Calculated properties

In the lab, the (10-10) surface of ZnO (P63mc) shows an ionisation energy of 7.82 eV ((10-10) face). With HSE06@PBE, we obtain for the (10-10) surface plane of wurtzite ZnO (slab thickness = 8.4 Å) an ionization energy of 7.34 eV.